We ran HSE06 on In3PAs2 [Cmc2_1, #36] and found that its calculated direct band gap is 0.784 eV. As measured, In3PAs2 (alloy, F-43m) has a band gap of 0.7 eV (0 K, transmission edge and photoluminescence). When SnCu2BeSeS3 [P1, #1] (under 5 GPa) is calculated with HSE06, the calculated direct band gap is 1.831 eV. When Sc2InAlN4 [C2/m] is calculated with r²SCANh, the calculated direct band gap is 2.900 eV. When ZnCdMg2O4 [Amm2, #38] is calculated with r2SCAN, the calculated direct band gap is 1.838 eV. We ran HSE06+D3(BJ) on 1T-hafnium disulfide [P-3m1, #164] (under 4.5 GPa) and found that its calculated direct band gap is 2.510 eV. We ran PBEsol0 on AlBNP [Pmc21] and found that its calculated direct band gap is 2.547 eV. We ran HSE06 on GaInCu2O4 [Pmma, #51] and found that its calculated direct band gap is 2.016 eV. We ran HSE06+D3 on hafnium diselenide (HfSe2) [R-3m, #166] (+3% biaxial (0001) strain at constant perpendicular cell length) and found that its calculated direct band gap is 2.329 eV, its strain energy is 18.79 meV per atom and its average in-plane stress (tensile positive) is 3.706 GPa. When unstrained HfSe2 (1T, P-3m1) is measured, the smallest direct gap is 2.02 eV (reflectivity). We ran DD-r²SCANH on Cs2PdF6 [P-3m1] and found that its calculated direct band gap is 7.308 eV. We ran PBEsol on ordered Si0.4375Ge0.5625 [P3m1, #156] (under uniaxial strain of +0.8% in the [0001] direction) (remark: doubtful: the gap is so narrow that the bands may be crossed or inverted) and found that its calculated direct band gap is 0.254 eV. When Ba2SSe [R-3m] (-1.6% uniaxial strain along [0001]) is calculated with HSE06, the calculated direct band gap is 3.148 eV, the strain energy is 1.341 meV per atom and the uniaxial stress (tension positive) is -0.737 GPa. When Mg2PbSnSeTe3 [Pm, #6] is calculated with LDA, the calculated direct band gap is 0.976 eV. When AlInO3 [Cmc2_1, #36] is calculated with rVV10, the calculated direct band gap is 2.067 eV. We ran DD-r²SCANH+SOC on ordered AlAs0.2Sb0.8 [R3m, #160] (under uniaxial strain of +3% in the [1-100] direction) and found that its calculated direct band gap is 0.918 eV. We ran DD-PBE0 on LaKSTe [R3m, #160] and found that its calculated direct band gap is 3.186 eV. When ordered Mg0.75Cd0.25O [Pmmm, #47] (under uniaxial strain of +0.75% in the [100] direction) is calculated with LDA, the calculated direct band gap is 2.691 eV. We ran HSE06 on AlNaSe2 [C2, #5] and found that its calculated direct band gap is 3.779 eV. We ran B3LYP on WSSe [R3m, #160] (+1.5% biaxial (0001) strain at constant perpendicular cell length) and found that its calculated direct band gap is 2.466 eV. As measured, WSSe (alloy, P63/mmc) has an optical gap of 1.77 eV (1 layer, micro-photoluminescence peak). We ran DSH+SOC on GaScIn2N4 [I4/mmm] (at 8 GPa) and found that its calculated direct band gap is 3.007 eV. We ran SOGGA11 on Hg4CdSeTe4 [R3m, #160] (biaxially strained by +4.5% in the (11-20) plane) (remark: doubtful: the gap is so narrow that the bands may be crossed or inverted) and found that its calculated direct band gap is 0.093 eV. When ZnRuK2C6N6 [Fm-3m, #225] is calculated with revPBE0, the calculated direct band gap is 6.297 eV. When Mg2NBr [R-3m, #166] is calculated with PBEsol, the calculated direct band gap is 2.093 eV. When PtSeSO8 [Cm, #8] (biaxially strained by -1.6% in the (010) plane) is calculated with MGGAC, the calculated direct band gap is 2.869 eV. When WZ indium phosphide (under uniaxial strain of +1.5% in the [1-100] direction) is calculated with HSE06, the calculated direct band gap is 1.368 eV. As measured, InP (P63mc) has a band gap of 1.42 eV (nanostructure, 300 K, photoluminescence). When ZrKRbF6 [P312, #149] is calculated with PBEsol, the calculated direct band gap is 7.048 eV. We ran HSE06 on Ba4MgS5 [R-3m] and found that its calculated direct band gap is 3.308 eV, its hole conductivity effective mass (directional harmonic mean) is 0.780 m₀, its shear modulus (VRH average) is 19.77 GPa, its Hill-averaged Young's modulus is 52.17 GPa, its C11 is 65.12 GPa and its C12 is 42.07 GPa. When TiHf2S6 [P-3m1, #164] (biaxially strained by -2% in the (0001) plane) is calculated with rVV10, the calculated direct band gap is 0.526 eV. We ran B3LYP on KNaCdO2 [C2/m] (on the lattice of RbNaCdO2) and found that its calculated direct band gap is 2.589 eV. When MgAgSbO4 [I-4, #82] is calculated with PBEsol, the calculated direct band gap is 0.934 eV. We ran optB88-vdW on InSrNaF6 [P312, #149] and found that its calculated direct band gap is 5.137 eV. When ScGaAlN3 [Imm2] (-0.75% uniaxial strain along [010]) is calculated with revPBE0, the calculated direct band gap is 4.121 eV. We ran vdW-DF-C09 on tetragonal CHN [I4mm, #107] and found that its calculated direct band gap is 6.088 eV.